SevenNet-l3i5 (machine-learned potential) predicts that Na2CuF4 in P21/c (+1% uniaxial strain along [010]) has an average volume per atom of 13 Å^3/atom. When unstrained Na2CuF4 (P21/c) is measured, the volume is 12.26 Å³/atom (diffraction). PET-OMat-S (machine-learned potential) gives ScAlN2 in P3m1 an average volume per atom of 13 Å^3/atom. PBEsol gives CSe6Sn2 in C222, No. 21 (P = 6 GPa) an average volume per atom of 28 Å^3/atom. PET-OMat-S+D3(BJ) (machine-learned potential) gives GeSiN2 in P3m1 an average volume per atom of 13 Å^3/atom.